DFT results

PBE0@PBE run on hexagonal silicon dioxide in P6222, [0001] axis strained uniaxially by +1% finished: theoretical band-gap energy = 8.11 eV [experimental value: unstrained SiO2 (amorphous, fused silica): band gap 8.9 eV]
RPBE run on rhombohedral In3GaO6 in R3, under biaxial strain of +0.75% in the (0001) plane finished: theoretical lowest direct band-gap energy E_dir = 1.606 eV
HSE06@PBE run on zabuyelite (dilithium carbonate), +2.4% (001) biaxial strain, out-of-plane dimension fixed finished: theoretical band-gap energy = 7.16 eV [experimental value: unstrained Li2CO3 (C2/c): optical gap 7.5 eV (roughly, between 7.1 and 7.6 eV by the onset's assumed shape, at 295 K, by reflection electron energy loss spectroscopy)]
DFT (PBEsol) run on BiTaO4 in Cmmm finished: theoretical density = 8.909 g cm⁻³, average nearest-neighbor distance = 2.040 angstrom, lattice parameter a = 7.199 angstrom, lattice parameter b = 7.304 angstrom, c-axis length = 3.218 angstrom, average distance from the Bi site to its 6 nearest neighbors = 2.334 angstrom [experimental value: BiTaO4 (phase not stated): density 9.149 g/cm³ (from XRD lattice parameters)]